Simulation summary

r²SCAN predicts that orthorhombic Ni$_3$Y$_2$ (Immm) has an average volume per atom of 17 Å^3/atom.

r²SCAN+U+rVV10 predicts that trigonal Cl$_9$InMn$_2$Rb$_3$ (P$\bar{3}$m1) has an average volume per atom of 27 Å^3/atom.

r²SCAN gives orthorhombic Hf$_4$MnRu$_3$ (Pmmm) an average volume per atom of 17 Å^3/atom.

r²SCAN predicts that orthorhombic Ag$_7$BaPd$_5$ (Imm2) has an average volume per atom of 18 Å^3/atom.

r²SCAN gives orthorhombic Ag$_3$AuLa$_2$ (Pmm2) an average volume per atom of 25 Å^3/atom.

r²SCAN+U predicts that Cs2CaPu3O12 (P-1) has an average volume per atom of 19 Å^3/atom.

r²SCAN predicts that tetragonal Ca$_2$NiPt$_4$Sn$_3$ (P$\bar{4}$m2) has an average volume per atom of 20 Å^3/atom.

r²SCAN gives hexagonal GaIrTa (P$\bar{6}$m2) an average volume per atom of 15 Å^3/atom.

r²SCAN+rVV10 predicts that orthorhombic Li$_3$S$_2$Se$_2$V (Cmm2) has an average volume per atom of 27 Å^3/atom.

r²SCAN gives monoclinic K$_2$Li$_2$S$_4$U (C2/m) an average volume per atom of 23 Å^3/atom.

r²SCAN predicts that tetragonal CrIn$_5$Sr (P4/mmm) has an average volume per atom of 26 Å^3/atom.

r²SCAN predicts that Ba2InGa3 (Fmmm) has an average volume per atom of 31 Å^3/atom.

r²SCAN predicts that tetragonal InPt$_6$Rh$_2$ (P4$_2$/mnm) has an average volume per atom of 15 Å^3/atom.

r²SCAN gives hexagonal GaRuU (P$\bar{6}$2m) an average volume per atom of 18 Å^3/atom.

r²SCAN+U predicts that tetragonal CrO$_6$Sr$_2$Ta (I4/m) has an average volume per atom of 12 Å^3/atom.

r²SCAN predicts that orthorhombic NiPt (Cmcm) has an average volume per atom of 13 Å^3/atom.

r²SCAN predicts that DyPtF7 (P21/c) has an average volume per atom of 14 Å^3/atom.

r²SCAN gives orthorhombic Rh$_6$Y$_5$Zn (Immm) an average volume per atom of 19 Å^3/atom.

r²SCAN+rVV10 gives trigonal As$_2$Y$_3$ (P$\bar{3}$m1) an average volume per atom of 27 Å^3/atom.

r²SCAN gives La2Zn2Si3 (Cmcm) an average volume per atom of 21 Å^3/atom.

r²SCAN gives MgIn2 (P2/m) an average volume per atom of 24 Å^3/atom.

r²SCAN predicts that trigonal BiO$_6$SbZr (P$\bar{3}$1c) has an average volume per atom of 14 Å^3/atom.

r²SCAN predicts that orthorhombic Co$_2$Si$_7$U$_3$ (Cmmm) has an average volume per atom of 16 Å^3/atom.

r²SCAN predicts that orthorhombic AlPt$_5$Zn$_2$ (Pbam) has an average volume per atom of 15 Å^3/atom.

r²SCAN predicts that VPt6In (P4/mmm) has an average volume per atom of 15 Å^3/atom.

r²SCAN predicts that cubic CoMgPtSc (F$\bar{4}$3m) has an average volume per atom of 16 Å^3/atom.

r²SCAN predicts that tetragonal CoFe$_6$Ge (P4/mmm) has an average volume per atom of 12 Å^3/atom.

r²SCAN gives orthorhombic Ga$_4$In$_9$Sc$_{11}$ (Cmmm) an average volume per atom of 21 Å^3/atom.

r²SCAN predicts that orthorhombic InIr$_2$La$_2$ (Immm) has an average volume per atom of 24 Å^3/atom.

Experimentally, SnO (P4/nmm) has a volume of 17.48 Å³/atom (diffraction). r²SCAN+rVV10 predicts that tetragonal tin monoxide (SnO) (I4/m) has an average volume per atom of 21 Å^3/atom.

r²SCAN predicts that tetragonal IrMn$_3$Rh$_{12}$ (P4/mmm) has an average volume per atom of 14 Å^3/atom.

r²SCAN+rVV10 gives tetragonal AlGaMgSe$_4$ (I$\bar{4}$) an average volume per atom of 25 Å^3/atom.